AlGeO3 [P-31m, no. 162] was studied in DFT (r2SCAN), where its directionally averaged hole effective mass (harmonic mean) equals 0.686 m_0.
Within hybrid DFT (HSE06), Br on the Cl site (Br_Cl) in CrAgRb2Cl6 [R-3, no. 148] (1 in every 18 substituted) is found to have a theoretical maximum gap around the Fermi energy of 2.755 eV, a theoretical highest occupied to lowest unoccupied eigenvalue gap of 2.755 eV, a total spin moment per cell of 9 μ_B and a largest on-site spin moment of 2.907 μ_B.
CdAg2GeTe2S2 [C2, no. 5] was studied in hybrid DFT (HSE06), where its theoretical band gap E_g equals 1.31 eV.
AlIn2As3 [Cmc2_1, no. 36] was studied in DFT (r2SCAN), where its ΔE_f equals -0.46 eV/atom.
B2 RhSm was studied in TASK, where its electronic density of states near the Fermi level (within about 0.2 eV) equals 3.586 states/eV per atom, its average electron speed at the Fermi level equals 1.072 10⁵ m/s, its spin polarisation in the vicinity of the Fermi level equals 84.64 % and its largest on-site spin moment equals 5.344 μ_B.
The neutral Ba self-interstitial (Ba_i) in BiRhBaO6 [P312, no. 149] (27-atom host supercell) was studied in TPSSh, where its theoretical maximum gap around the Fermi energy equals 0.765 eV, its theoretical highest occupied to lowest unoccupied eigenvalue gap equals 0.000 eV, its total spin moment per cell equals 4 μ_B and its largest on-site spin moment equals 0.783 μ_B.
Al3AgSc3Ge2 [P-62m, no. 189] was studied in BLYP, where its electronic density of states near the Fermi level (within about 0.2 eV) equals 0.575 states/eV per atom.
A (0001)-oriented surface of CuAg8 [P-31m, no. 162] (thickness t = 6.9 Å) was studied in BEEF-vdW (remark: doubtful), where its electronic density of states near the Fermi level (within about 0.2 eV) equals 0.268 states/eV per atom.
Within r²SCAN+D3(BJ)-ATM, a (100)-oriented surface of Nb2ScSi2 [P4/mbm, no. 127] (thickness t = 13.7 Å) is found to have an electronic density of states near the Fermi level (within about 0.2 eV) of 0.672 states/eV per atom.
A neutral missing Cr atom (v_Cr) in Al8Cr4Lu [I4/mmm, no. 139] (26-atom host supercell) was studied in DFT-PBEsol (remark: doubtful), where its electronic density of states near the Fermi level (within about 0.4 eV) equals 0.704 states/eV per atom, its spin polarisation in the vicinity of the Fermi level equals -7.96 %, its total spin moment per cell equals 3.195 μ_B and its largest on-site spin moment equals 1.661 μ_B.
Within hybrid DFT (HSE06), Cu6Ag [Immm, no. 71] is found to have an electronic density of states near the Fermi level (within about 0.2 eV) of 0.247 states/eV per atom.
VGe2O6 [C2/c, no. 15] was studied in DFT-PBEsol, where its electronic density of states near the Fermi level (within about 0.4 eV) equals 0.346 states/eV per atom, its spin polarisation in the vicinity of the Fermi level equals 97.72 %, its Hill shear modulus equals 39.95 GPa, its Hill Young's modulus E_H equals 104.8 GPa, its largest on-site spin moment equals 0.813 μ_B and its ν (Hill average) equals 0.312.
Within DFT (r2SCAN), La8SbPTe6 [C2/m, no. 12] is found to have a ΔE_f of -1.82 eV/atom.
Within r²SCAN+SOC, a (111)-oriented surface of Tl3Ca [Pm-3m, no. 221] (thickness t = 22.0 Å) is found to have an electron work function of 3.62 eV.
Within hybrid DFT (HSE06), a (100)-oriented surface of AcHO2 [P2_1/m, no. 11] (thickness t = 13.0 Å) is found to have an E_surf of 0.47 J/m^2.
Within hybrid DFT (HSE06), In3Se2 [R-3m, no. 166] (remark: doubtful: it includes the strain energy of another functional's geometry) is found to have a ΔE_f of -0.42 eV/atom.
Sb on the Cu site (Sb_Cu) (site 2 of 2) in Cu3BaO4 [Cmmm, no. 65] (1 in every 12 substituted) was studied in SOGGA, where its total spin moment per cell equals 1.975 μ_B and its largest on-site spin moment equals 0.355 μ_B.
The (110) surface of YAuCuIn [F-43m] (4.8 Å film) was studied in DFT (r2SCAN), where its E_surf equals 1.11 J/m^2.
When MoZnO4 (P2/c) is measured, the optical gap is 3.17 eV (at an unstated temperature, by optical absorption, on a powder of microcrystals). Within TPSSh, Sn on the Zn site (Sn_Zn) in MoZnO4 [P2/c, no. 13] (1 in every 4 substituted) is found to have a theoretical maximum gap around the Fermi energy of 2.644 eV.
Neutral Pt on the Se site (Pt_Se) (site 1 of 2) in a sheet of ordered PtS0.5Se1.5 (pure-element reservoirs, 24-atom supercell) was studied in hybrid DFT (HSE06), where its ΔE_f equals 1.90 eV.
A neutral C interstitial defect (C_i) in Al11RhCa [P-1, no. 2] (26-atom host supercell) was studied in hybrid DFT (HSE06), where its electronic density of states near the Fermi level (within about 0.4 eV) equals 0.299 states/eV per atom.
Within HSE06+D3, a free-standing 2D crystal of Hf3Se4Te2 [C2/m, no. 12] (2 ML) is found to have a CBM depth below vacuum of 4.80 eV.
Zn6AuNi [P4/mmm, no. 123] was studied in SOGGA, where its electronic density of states near the Fermi level (within about 0.4 eV) equals 0.288 states/eV per atom.
Sn4AuNi2 [R-3m, no. 166] was studied in r²SCAN+SOC, where its electronic density of states near the Fermi level (within about 0.4 eV) equals 0.356 states/eV per atom.
Bi on the S site (Bi_S) (site 3 of 3) in ordered ZnS0.6Te0.4 [R3m, no. 160] (1 in every 12 substituted) was studied in DFT (r2SCAN) (remark: doubtful: the moment doesn't fit the electron count, so bands are partly filled on this k-mesh), where its theoretical maximum gap around the Fermi energy equals 0.708 eV and its theoretical highest occupied to lowest unoccupied eigenvalue gap equals 0.000 eV.
In substituting for Ca in SrCaGe [P4/nmm] (1 in 8) was studied in hybrid DFT (HSE06), where its theoretical highest occupied to lowest unoccupied eigenvalue gap equals 0.000 eV.
Se on the O site (Se_O) in MgBa2B2O6 [R-3m, no. 166] (1 in every 24 substituted) was studied in r²SCAN+D3(BJ), where its energy of substitution equals 5.08 eV.
K4Rb8AsP3 [Imm2, no. 44] was studied in DFT (r2SCAN), where its mean atomic volume equals 39.0 Å³ per atom.
Within hybrid DFT (HSE06), a (010)-oriented surface of monoclinic Bi2Rh (thickness t = 13.6 Å) is found to have an electron work function of 4.28 eV.
F substituting for O (1-fold site) in BaH5O3Br [P4/nmm] (1 in 12) was studied in r²SCAN+D3(BJ)-ATM, where its theoretical maximum gap around the Fermi energy equals 5.027 eV and its theoretical highest occupied to lowest unoccupied eigenvalue gap equals 0.000 eV.
Within r²SCAN+rVV10, a neutral Co vacancy in CoZnSnO4 [Imma] (28-atom cell, from the pure elements) is found to have a ΔE_f of 2.67 eV.
Within DFT-PBEsol, a (010)-oriented surface of Nb2LaO6 [C2/m, no. 12] (thickness t = 8.1 Å) is found to have an ionization potential (IP) of 4.05 eV.